Computed values

GeC3O8 in C2 / AM05 (remark: doubtful: it includes the strain energy of another functional's geometry) / formation energy -1.06 eV per atom
MgZnAsI in P3m1, No. 156 / DFT (PBEsol) / formation energy -0.41 eV per atom
beta-silicon nitride / r2SCAN meta-GGA (remark: doubtful: it includes the strain energy of another functional's geometry) / formation energy -1.28 eV per atom [experimental value: formation enthalpy -828 kJ/mol (powder, 298.15 K, fluorine combustion calorimetry)]
LaGe in Cmcm / r2SCAN meta-GGA (remark: doubtful: it includes the strain energy of another functional's geometry) / formation energy -0.59 eV per atom
Ta2WN3 in P-6, No. 174 / DFT-LDA / formation energy -1.15 eV per atom
LiNbO3-type magnesium metatitanate in R3c, No. 161 / r2SCAN meta-GGA / formation energy -3.22 eV per atom [experimental value: MgTiO3 (geikielite, R-3): formation enthalpy -1572.6 kJ/mol (298.15 K)]
B2AsN in P-4m2, No. 115 / DFT (PBE) / formation energy 0.12 eV per atom
hafnia in P3221, No. 154 / r2SCAN meta-GGA / formation energy -3.51 eV per atom [experimental value: HfO2 (monoclinic, P21/c): formation enthalpy -1144.7 kJ/mol (298 K)]
CoAgB2 in Amm2, No. 38 / DFT (PBEsol) / formation energy 0.26 eV per atom
TiNbRu4 in F-43m, No. 216 / rSCAN (remark: doubtful: it includes the strain energy of another functional's geometry) / formation energy -0.10 eV per atom
SnBiSbSe4 in R3m / r2SCAN+rVV10 (remark: doubtful: it includes the strain energy of another functional's geometry) / formation energy -0.37 eV per atom
GeZnO2 in Pmma, No. 51 / r2SCAN+rVV10 (remark: doubtful: it includes the strain energy of another functional's geometry) / formation energy -1.09 eV per atom
CaSrTi2O6 in P4mm, No. 99 / r2SCAN meta-GGA / formation energy -3.44 eV per atom
TaNb2WRu2 in P4mm, No. 99 / rev-vdW-DF2 (remark: doubtful: it includes the strain energy of another functional's geometry) / formation energy -0.20 eV per atom
ErV6Sn6 in Cmcm / DFT (PBE) / formation energy -0.22 eV per atom
MnPtNi2 in C2/m, No. 12 / DFT (PBEsol) (remark: doubtful: it includes the strain energy of another functional's geometry) / formation energy -0.05 eV per atom